Simulation summary

1. ZnSnSe2 (#186), V_Se^× (next to 3 Sn), 32 atoms per supercell, pure elements as reference: LDA (remark: doubtful: it includes the strain energy of another functional's geometry) E_form 1.5 eV
2. H6AlO4I (#15), S_I, substitution level 1/4: SOGGA (remark: doubtful: it includes the strain energy of another functional's geometry) substitutional energy 2.7 eV
3. BiRhBaO6 (#149): PBEsol+DMFT long-time d-shell moment in the paramagnet (maximum over sites) 1.159 μ_B, maximum instantaneous local moment of a d shell 1.782 μ_B
4. OsCl4 (#65): HSE06+D3(BJ) computed maximum bandgap in the neighbourhood of the Fermi energy 2.026 eV, computed occupied-unoccupied gap 2.026 eV, maximum atom-resolved spin moment 1.270 μ_B
5. alpha-AlCuBr4, (101) slab, film 5.0 angstroms in thickness: HSE06 avg. NN distance rNN 2.319 Å, slab thickness between the outermost nuclei 3.665 Å, minimum interatomic distance 2.263 Å
6. AuAcAsH (#156), Au_i^×, 32 atoms per supercell, pure elements as reference: SevenNet-0 (machine-learned potential) E_form 1.3 eV
7. Mg2HfZn3, (101) film, about 12 Å thick ({310} on the underlying cubic axes): HSE06 computed energy gap 0.0 eV
8. pyrochlore Mn2Sb2O7: r2SCAN (remark: not the ground state) lattice parameter a 10.15 Å; vs observed: a = 10.12 Å (X-ray powder diffraction)
9. La6CO5 (#12), (010) slab, film 16.4 angstroms in thickness: r2SCAN surface energy σ 1.1 J/m2
10. NiCu3Al2 (C2/m): r2SCAN average volume per atom 12 Å3/atom
11. Al3CuCo2 (#123), (110) slab, film 4.0 angstroms in thickness: SOGGA vacuum work function 4.7 eV
12. Pt2Fe (#141), (001) slab, film 5.7 angstroms in thickness: PBEsol+DMFT long-time d-shell moment in the paramagnet (maximum over sites) 2.961 μ_B, maximum instantaneous local moment of a d shell 3.075 μ_B
13. In4Ni2Sc3 (#174): BEEF-vdW density of states N(E) averaged over approximately EF ± 0.4 eV 0.467 states/eV per atom
14. Pt2WMo (#12): BLYP (remark: doubtful: it includes the strain energy of another functional's geometry) formation energy referenced to the Pmma phases of MoPt and WPt -2.075 meV per atom
15. AlGaSSe2 (#9): PBEsol bulk modulus K 33 GPa
16. Cu3PS4 (#31), Te_Cu (site 1 of 2), substitution level 1/12: MACE-MPA-0 (machine-learned potential) substitutional energy 2.5 eV
17. Al12Si (Im-3), (001) surface, 11.4 Å film: HSE06 (remark: doubtful: it includes the strain energy of another functional's geometry) surface energy σ 0.9 J/m2
18. Pt2Ca2SiGe (#4): BEEF-vdW density of states N(E) averaged over approximately EF ± 0.4 eV 0.318 states/eV per atom, formation energy referenced to the P213 phases of CaPtSi and CaPtGe -3.106 meV per atom
19. HfS2, Nb_Hf in a sheet, substitution level 1/16: HISS M_tot per cell 1 μ_B, maximum atom-resolved spin moment 0.687 μ_B
20. Lu12AsPS8 (#38): HSE06 (remark: doubtful: the cell and its end members may not have kept one structure) formation energy referenced to the Cmcm phases of Lu6AsS4 and Lu6PS4 0.241 meV per atom
21. Hg2CdSeTe2 (#119), Cl_Te, substitution level 1/10: r2SCAN computed occupied-unoccupied gap 0.000 eV
22. YPdGa2Al4 (P4/mmm), neutral Y interstitial, 32-atom cell: PBEsol density of states N(E) averaged over approximately EF ± 0.4 eV 0.359 states/eV per atom
23. InAgLaSr, slab cut parallel to the (110) plane, thickness ≈ 8 Å: HISS+SOC vacuum work function 3.2 eV
24. In2ScYN4 (#139), V_N^× (next to 4 In, 1 Sc and 1 Y), 32 atoms per supercell, pure elements as reference: SevenNet-l3i5 (machine-learned potential) E_form 1.1 eV